* HfWC2 in Fd-3m: TPSS (remark: doubtful: it includes the strain energy of another functional's geometry) E$_{f}$ -0.56 eV per atom
* Ti$_{3}$V$_{3}$GeSi$_{2}$ in P-62m, no. 189: PBEsol E$_{f}$ -0.59 eV per atom
* Zn$_{5}$Se$_{2}$Te$_{3}$ in I-4m2, no. 119: PET-OMat-S+D3(BJ) (machine-learned potential) E$_{f}$ -0.48 eV per atom
* cubic PbTiO$_{3}$ in Pm-3m, no. 221, started as Pmmm: MS2 E$_{f}$ -2.48 eV per atom; vs measured: PbTiO3 (distorted CaTiO3 type, P4mm): formation enthalpy -286.5 kcal/mol, or -2.485 eV/atom (298 K)
* potassium platinum sulfide KPt$_{2}$S$_{3}$ in R-3m, no. 166: AM05 (remark: doubtful: it includes the strain energy of another functional's geometry) E$_{f}$ -0.65 eV per atom
* In$_{6}$P$_{2}$NAs$_{3}$ in P31m, no. 157: r2SCAN (remark: doubtful: it includes the strain energy of another functional's geometry) E$_{f}$ -0.26 eV per atom
* Mn2Sb2O5 in P-3m1: LDA (remark: doubtful: it includes the strain energy of another functional's geometry) E$_{f}$ -1.18 eV per atom
* lutetium indium gallium oxide Lu$_{2}$InGaO$_{6}$ in P-6m2, no. 187: RPBE (remark: doubtful: it includes the strain energy of another functional's geometry) E$_{f}$ -2.50 eV per atom
* AuGa2 in I4/mcm: PET-MAD-S 1.6 (machine-learned potential) (remark: doubtful: it relaxed to a cell whose proportions differ from the given one's by over 8%) E$_{f}$ -0.06 eV per atom
* LaSbO$_{3}$ in P2$_{1}$/m, no. 11: MACE-MPA-0 (machine-learned potential) E$_{f}$ -2.55 eV per atom
* AlB2-type YSi$_{2}$: LDA E$_{f}$ -0.63 eV per atom
* Cu3Au-type MnPt$_{3}$, spins ferromagnetic: optB88-vdW E$_{f}$ -0.33 eV per atom
* BN in Fm-3m, no. 225: r2SCAN (remark: doubtful: it includes the strain energy of another functional's geometry) E$_{f}$ 0.56 eV per atom; vs measured: BN (phase not stated): formation enthalpy -59.97 kcal/mol, or -1.3 eV/atom (298 K, crystalline, fluorine bomb calorimetry)
* Sr2LaFe4O8 in Cmmm: PBE+U E$_{f}$ -2.31 eV per atom
* lanthanum bismuth aluminum oxide LaBi$_{2}$AlO$_{6}$ in R3, no. 146: PBE E$_{f}$ -2.11 eV per atom
* beryllium cadmium oxide BeCdO$_{2}$ in P3m1, no. 156: AM05 E$_{f}$ -1.60 eV per atom
* Nb2Mo2Se5Te3 in Pm: PBE+D3(BJ) E$_{f}$ -0.59 eV per atom
* Mo$_{2}$Re$_{2}$S$_{7}$Se in P3m1, no. 156: PBE+rVV10L (remark: doubtful: it includes the strain energy of another functional's geometry) E$_{f}$ -0.61 eV per atom
* antiperovskite Mn$_{4}$N in Pm-3m, no. 221: PET-OMat-S (machine-learned potential) E$_{f}$ -0.23 eV per atom; vs measured: formation enthalpy -131 kJ/mol (ε, solution calorimetry)
* Pb$_{2}$Ti$_{2}$P$_{3}$Cl$_{3}$ in P-6m2, no. 187: r2SCAN E$_{f}$ -0.74 eV per atom
* hafnium titanium oxide HfTiO$_{4}$ in C2/m, no. 12: r2SCAN (remark: doubtful: it includes the strain energy of another functional's geometry) E$_{f}$ -3.51 eV per atom; vs measured: HfTiO4 (orthorhombic alpha-PbO2 type, disordered, Pbcn): formation enthalpy -2034 kJ/mol, or -3.513 eV/atom (powder, 298 K, oxide-melt solution calorimetry with tabulated oxide enthalpies)
* bismuth scandium oxide Bi$_{3}$ScO$_{6}$ in P3m1, no. 156: SevenNet-0 (machine-learned potential) E$_{f}$ -1.70 eV per atom
* GeHfO4 in P-6m2: PBEsol E$_{f}$ -2.38 eV per atom
* Cu2TlGaS4 in I-4: SevenNet-l3i5 (machine-learned potential) E$_{f}$ -0.41 eV per atom
* Zr$_{2}$CN in Pm, no. 6: SCAN (remark: doubtful: it includes the strain energy of another functional's geometry) E$_{f}$ -1.39 eV per atom
* Ge$_{3}$Si$_{5}$ in Amm2, no. 38: PBEsol E$_{f}$ 0.01 eV per atom
* Ni$_{2}$InAl$_{3}$ intermetallic in Fmm2, no. 42: MACE-MPA-0 (machine-learned potential) E$_{f}$ -0.35 eV per atom
* sulvanite-type Cu$_{3}$NbS$_{4}$ in P-43m, no. 215: PBEsol E$_{f}$ -0.63 eV per atom
* Sr2Ni2O5 in P4/mmm: rVV10 (remark: doubtful: it includes the strain energy of another functional's geometry) E$_{f}$ -1.89 eV per atom
* CTi$_{3}$O$_{8}$ in R3m, no. 160: MACE-MPA-0 (machine-learned potential) E$_{f}$ -2.55 eV per atom
* strontium calcium manganese fluoride SrCaMnF$_{6}$ in Aea2, no. 41: PBE+U E$_{f}$ -3.80 eV per atom
* Cu$_{3}$Co intermetallic in Pmm2, no. 25: rSCAN (remark: doubtful: it includes the strain energy of another functional's geometry) E$_{f}$ 0.13 eV per atom